Within r²SCAN, Nb4CuC3Bi (P3m1) is found to have a volume per atom of 14.2 Å³ per atom.
MnPt4Ga2 (Ibam) was studied in r²SCAN, where its volume per atom equals 15.2 Å³ per atom.
Tl2SiO3 (P4/n) was studied in r²SCAN, where its volume per atom equals 21.4 Å³ per atom.
Within r²SCAN, CaEu2Ag2 (P4/mbm) is found to have a volume per atom of 30.4 Å³ per atom.
Mn2Co5Ir13 (Cm) was studied in r²SCAN, where its volume per atom equals 13.4 Å³ per atom.
As measured, MoO2 (P21/c) has a volume of 10.83 Å³/atom (diffraction). MoO2 (I41/amd) was studied in r2SCAN+U, where its volume per atom equals 12.9 Å³ per atom.
TiRh3Ga2 (Cmme) was studied in r²SCAN, where its volume per atom equals 13.9 Å³ per atom.
Within r²SCAN, Tm15Co16Ni17 (F-43m) is found to have a volume per atom of 14.5 Å³ per atom.
Within r²SCAN, Pb2As2O7 (C2/m) is found to have a volume per atom of 16.5 Å³ per atom.
Mg3CoV4P16O48 (P2) was studied in r2SCAN+U, where its volume per atom equals 12.1 Å³ per atom.
Experimentally, Ru2Ge3 (P-4c2) has a volume of 14.76 Å³/atom (diffraction). Within r²SCAN, Ru2Ge3 (P-4c2) is found to have a volume per atom of 15.3 Å³ per atom.
Ga2AlS4 (R-3m) was studied in r2SCAN+rVV10, where its volume per atom equals 20.4 Å³ per atom.